Compound & Symmetry & Method & Theoretical band-gap energy [eV] & experiment \\
\hline
tetragonal Hf$_4$N$_4$Nb & I4/m, no. 87 & DFT (PBEsol) & 0.00 & - \\
monoclinic GeO$_8$Ti$_3$ & P2/m, no. 10 & hybrid DFT (HSE06) & 3.20 & - \\
triclinic F$_{48}$In$_8$P$_7$W & P$\bar{1}$, no. 2 & hybrid DFT (HSE06) & 2.20 & - \\
RbCuHfS3 & Cmcm & an optimally tuned hybrid with spin-orbit coupling & 2.10 & band gap = 1.7 eV (powder, diffuse reflectance) \\